Computed values

When Ba2In6Sn3 (P-62m) is calculated with r²SCAN, the resistivity × MFP, worst axis is 28.3 ×10⁻¹⁶ Ω m².

When ScNbO4 (C2/m) is calculated with r2SCAN+SOC, the electronic band gap at the r2SCAN+SOC level is 3.75 eV. In experiments on ScNbO4 (P2/c), the optical gap is 4.8 eV (from a fit with excitons, not a Tauc plot, at room temperature, by diffuse reflectance, on a powder).

We ran r2SCAN+rVV10 on SrYCuTeSe2 (Cmcm) and found that its band gap pressure coefficient is -1.5 meV/GPa, its calculated band gap volume deformation potential is 0.07 eV, its calculated dE_g^dir/d ln V is -0.32 eV and its bulk modulus is 43.4 GPa.

When Sr3Ag6Sb5 (Pmmn) is calculated with r2SCAN+rVV10, the DOS at E$_{F}$ with SOC is 0.29 per eV per atom.

We ran HSE06 on Cs5AlH8 (I-4) and found that its calculated VBM–CBM gap is 3.49 eV.

When PaRu2Au (P4/mmm) is calculated with r²SCAN, the ε″ (interband, 3 eV) is 23 and the ε″ (interband, 5 eV) is 16.

We ran r2SCAN+rVV10 on RbBaAsI$_{6}$ (P312, no. 149) and found that its 4p-projected electron count per As site in the occupied bands is 2.6, its 5p-projected electron count per I site in the occupied bands is 5.4 and its DOS-weighted average of E − E$_{VBM}$ over occupied I 5p states is -0.91 eV.

We ran r²SCAN on Y2CoCuAl4 (Amm2) and found that its real part of the dielectric function at 633 nm is 0.57 and its imaginary dielectric function ε$_{2}$(633 nm) is 21.

We ran r²SCAN on Sc4Rh2PtGa (R-3m) and found that its real part of the dielectric function at 633 nm is -3.4 and its imaginary dielectric function ε$_{2}$(633 nm) is 7.1.

We ran r²SCAN on La$_{4}$Pt$_{3}$Cu (Pm, no. 6) and found that its 11 component of the elastic stiffness tensor in Voigt notation is 103 GPa, its 12 component of the elastic stiffness tensor in Voigt notation is 73.2 GPa, its 13 component of the elastic stiffness tensor in Voigt notation is 60.3 GPa, its 22 component of the elastic stiffness tensor in Voigt notation is 106 GPa, its 23 component of the elastic stiffness tensor in Voigt notation is 63.8 GPa and its 33 component of the elastic stiffness tensor in Voigt notation is 100 GPa.

We ran r2SCAN+rVV10 on CaInPuCl6 (P-31c) and found that its spontaneous magnetization is 0.20 T.

When TlCdBr$_{2}$Cl (P4/mmm, no. 123) is calculated with r2SCAN+rVV10, the hole effective mass m$_{h}$* in the (001) plane is 0.49 m₀ and the m$_{h}$* along c is 15 m₀.